Simulation summary

Within DFT (PBE), a (110)-cut slab of GaSb (thickness of about 11 Å, with substitution of the outermost Sb by P) is found to have an electron affinity of 4.60 eV. the (010) CsRbSiBrI5 surface (Imm2) (film 4.0 angstroms in thickness) was studied in DFT-LDA, where its electron affinity equals 4.78 eV. A (11-20)-cut slab of InN (thickness of about 7 Å, with substitution of the outermost In by Al) was studied in RPBE, where its electron affinity equals 4.24 eV. An ultrathin sheet of BiSb3Se3Te3 (Pm) (2 ML) was studied in HSE06@PBE (remark: doubtful), where its electron affinity equals 4.13 eV. the (010) LaAsTe surface (Pnma) (film 4.1 angstroms in thickness) was studied in DFT (PBEsol), where its electron affinity equals 4.54 eV. Within rev-vdW-DF2, an ultrathin sheet of alpha-MoTe2 (2 ML) is found to have an electron affinity of 4.08 eV. When MoTe2 (P63/mmc) is measured, the electron affinity is 4.14 eV (film, 5.6 nm, UPS valence edge combined with the Tauc gap). A sheet of InSb3Te6 was studied in DFT-LDA (remark: doubtful), where its electron affinity equals 4.89 eV. Within DFT-LDA, the (010) Al5InN6 surface (C2/m) (film 13.3 angstroms in thickness) is found to have an electron affinity of 4.24 eV. the (11-20) Ga2NP surface (P3m1) (film 5.3 angstroms in thickness) was studied in DFT (PBEsol), where its electron affinity equals 4.49 eV. the (001) CsSrBr3 surface (Pnma) (film 16.2 angstroms in thickness) was studied in DFT (PBEsol), where its electron affinity equals 2.36 eV. Within DFT-LDA, the (110) zinc-blende Sn0.5Ge0.5 surface (4.3 Å thick hydrogen-passivated film) is found to have an electron affinity of 3.64 eV. Within DFT (PBEsol), the (100) ordered Ge0.5Si0.5O2 surface (Cmmm) (film 6.1 angstroms in thickness) is found to have an electron affinity of 4.85 eV. Within LAK, an ultrathin sheet of alpha-SnSe (Pnma) (2 ML) is found to have an electron affinity of 3.15 eV. When SnSe (orthorhombic (GeS-type, Pnma)) is measured, the electron affinity is 4.03 eV ((100) face, photoemission plus optical absorption). the (100) K2MgCl4 surface (I4/mmm) (film 12.3 angstroms in thickness) was studied in DFT (PBEsol), where its electron affinity equals 1.80 eV. The (110) surface of NaSbO2 (C2/c) (9.2 Å film) was studied in WC, where its electron affinity equals 2.20 eV. Within PW91, an ultrathin sheet of ordered Mg0.5Cd0.5I2 is found to have an electron affinity of 3.96 eV.